Calculated properties

| Crystal | Symmetry | System | Method | Theoretical energy band gap [eV] | experimental value |
|---|---|---|---|---|---|
| BeO | F-43m | -1.5% biaxial strain in the (001) plane | HSE06 | 8.58 | unstrained BeO (wurtzite, P63mc): band gap = 10.6 eV |